Task: estimate the PBE result for kappa-Fe3AlC [Pm-3m].
Answer: density of states within about 0.2 eV of the Fermi energy 0.936 states/eV per atom, spin polarisation in the vicinity of the Fermi level -57.50 % and highest spin moment of any atom 0.990 Bohr magnetons

Experiment gives NaCuO (I4/m) a volume of 15.31 Å³/atom (diffraction).
Task: estimate the PBE+U result for NaCuO [P4/mmm].
Answer: average volume per atom 14.7 Å3/atom